Task: estimate the SevenNet-0 (machine-learned potential) result for HgMgBi (space group P4/nmm).
Answer: V/N 26.6 Å³/atom

Q: What does PBEsol give for cubic InLiSi (space group No. 216)?
A: The V/N is 19.8 Å³/atom.

Experimentally, unstrained BaS (Fm-3m) has a volume of 32.58 Å³/atom (diffraction).
Task: estimate the PBEsol result for rock-salt BaS (space group No. 225) ((111) plane strained biaxially by +1.5%).
Answer: V/N 32.4 Å³/atom

In the lab, TeZn (F-43m) shows a volume of 28.22 Å³/atom (diffraction).
Task: estimate the LDA result for TeZn.
Answer: V/N 27.0 Å³/atom

Q: What does PET-OMat-S (machine-learned potential) give for rhombohedral ordered In0.5Ga0.5N (space group No. 160) ([0001] axis strained uniaxially by +2.4%)?
A: The V/N is 14.1 Å³/atom.

Task: estimate the rSCAN result for trigonal ordered Cd0.5Zn0.5Se0.5Te0.5 (space group No. 156).
Answer: V/N 28.8 Å³/atom

Task: estimate the PBEsol result for tetragonal Al2Mo (space group No. 123).
Answer: V/N 18.7 Å³/atom

When unstrained Re (P63/mmc) is measured, the volume is 14.71 Å³/atom (diffraction).
Task: estimate the PBE result for hcp Re ((0001) plane strained biaxially by +2.4%).
Answer: V/N 15.4 Å³/atom

Q: What does EAM (force field) give for tetragonal MoTa (space group No. 129)?
A: The V/N is 16.7 Å³/atom.

Measurements on Mg3Sb2 (P-3m1) at ambient pressure find a volume of 26.18 Å³/atom (diffraction).
Task: estimate the revTPSS result for alpha-Mg3Sb2 (external pressure of 1 GPa).
Answer: V/N 25.6 Å³/atom

Experimentally, In (I4/mmm) has a volume of 26.14 Å³/atom (diffraction).
Q: What does r2SCAN give for bct In?
A: The V/N is 26.3 Å³/atom.

Experiment gives Cu (Fm-3m) a volume of 11.50 Å³/atom (diffraction).
Task: estimate the PBE result for Cu.
Answer: V/N 12.0 Å³/atom

Task: estimate the GFN1-xTB (tight binding) result for zinc-blende Si0.5Ge0.5.
Answer: V/N 23.1 Å³/atom

Q: What does PET-OMAD-S (machine-learned potential) give for cubic OSSn (space group No. 198)?
A: The V/N is 15.6 Å³/atom.

Q: What does PET-OMAD-S (machine-learned potential) give for cubic Ag2CdZr (space group No. 225)?
A: The V/N is 18.4 Å³/atom.

When BaO2 (I4/mmm) is measured, the volume is 16.52 Å³/atom (diffraction).
Task: estimate the PET-OMAD-S (machine-learned potential) result for CaC2-type BaO2.
Answer: V/N 16.2 Å³/atom